Calculated properties

With PBEsol+DMFT, we obtain for SnRhSr (P4/nmm) (+1% uniaxial strain along [110]) a max. long-lived d moment (PM state) of 0.110 Bohr magnetons, a max. instantaneous d moment of 1.124 Bohr magnetons and a quasi-particle mass in units of the bare band mass of 1.093.
Calculations on AlTi$_3$C$_2$N$_2$ (P3m1) with GGA-PBEsol yield a ρ of 4.149 g/cm3, a mean nearest-neighbour distance of 2.018 Å, a lattice constant a of 3.494 Å, a c-axis lattice parameter of 8.425 Å and an average Ti-site bond length (4 nearest neighbors) of 2.041 Å.
Calculations on Cd$_6$S$_5$Te (Cm) with r²SCAN yield an average Cd-site bond length (4 nearest neighbors) of 2.597 Å.
Calculations on MgAl2Se4 (I-4) with DFT-LDA (remark: doubtful) yield a m$_h$* (harmonic average over directions) of 0.901 m_e.
Calculations on ZnS (R-3m) with rVV10 yield a maximum zone-centre vibrational frequency of the computational cell of 349.2 1/cm.
Calculations on AuFeSr$_2$O$_6$ (R-3) with HSE (remark: not the ground state) yield a total magnetic moment per atom of 0.5 μB per atom.
With DFT-LDA, we obtain for SnPdBaSi$_2$ (I4mm) a heat of formation of -0.6 eV atom⁻¹.
With GGA-PBEsol, we obtain for Ga$_4$Pt$_3$Ba (P4/mmm) a heat of formation of -0.7 eV atom⁻¹.
Calculations on GaInS$_2$ (R3m) with rev-vdW-DF2 (remark: without LO-TO splitting) yield a highest optical phonon frequency at Γ of 316 1/cm.
Calculations on antiperovskite InCo$_3$N with rMS-RPBEl yield a N(E) within ~0.2 eV of E$_F$ of 0.391 states/eV per atom, a spin polarization P close to the Fermi level of -56.33 % and a largest local spin magnetic moment μ$_{spin}$ of 1.082 Bohr magnetons.
With WC, we obtain for Cs$_2$P$_2$SO$_5$ (Imm2) (+2% biaxial strain in the (001) plane) a computed bandgap of 4.2 eV.
With RS-DDH, we obtain for ZrZn$_2$O$_4$ (Fd-3m) a computed bandgap of 5.2 eV.
Calculations on AlZn$_2$NO$_2$ (Cmc2$_1$) with PET-OMat-S (machine-learned potential) (remark: without LO-TO splitting) yield a highest optical phonon frequency at Γ of 756 1/cm.
With GLLB-SC, we obtain for Hf$_2$N$_2$Te (Immm) a m$_h$* (harmonic average over directions) of 0.681 m_e.
Calculations on PdCoZr$_4$ (P4/mmm) with HSE yield a N(E) within ~0.2 eV of E$_F$ of 0.563 states/eV per atom, a spin polarization P close to the Fermi level of -7.08 % and a largest local spin magnetic moment μ$_{spin}$ of 1.798 Bohr magnetons.
Calculations on Sc$_2$Ca$_3$O$_6$ (I4/mmm) (on the lattice of Ca3Al2O6) with DD-RSH-CAM yield a computed direct gap E$_g$,dir of 6.189 eV.
With HSE, we obtain for Mn$_2$ZrS$_6$ (P-3m1) a largest local spin magnetic moment μ$_{spin}$ of 3.567 Bohr magnetons.
With r²SCAN, we obtain for L12 Fe3Ga (Pm-3m) (+1% biaxial strain in the (001) plane) a lowest zone-center optical phonon frequency (negative if imaginary) of 196.8 1/cm.
Calculations on Nb$_2$TiCN$_2$ (Amm2) with PET-OMat-S (machine-learned potential) yield a mean atomic volume of 11 Å3/atom.
With GGA-PBEsol, we obtain for Rh$_2$RuCuTa$_8$ (I4/mmm) (on the lattice of Zr8CuRuRh2) a N(E) within ~0.4 eV of E$_F$ of 1.151 states/eV per atom.
With GGA-PBEsol, we obtain for L21 Ni$_2$MnSb a heat of formation of -0.1 eV atom⁻¹.
With rSCAN, we obtain for double perovskite WMgBa$_2$O$_6$ a mean atomic volume of 13 Å3/atom. Experiment gives it a volume of 13.35 Å³/atom (diffraction).
Calculations on SnAg$_5$ (C2) (-1% biaxial strain in the (100) plane) with r²SCAN yield a N(E) within ~0.2 eV of E$_F$ of 0.273 states/eV per atom, an E(ε) − E(0) of 1.184 meV per atom and a half-trace of the in-plane stress tensor (compression negative) of -1.058 GPa.
With HSE, we obtain for ScGe$_2$SbSe$_5$ (Cm) a lowest zone-center optical phonon frequency (negative if imaginary) of -82.56 1/cm.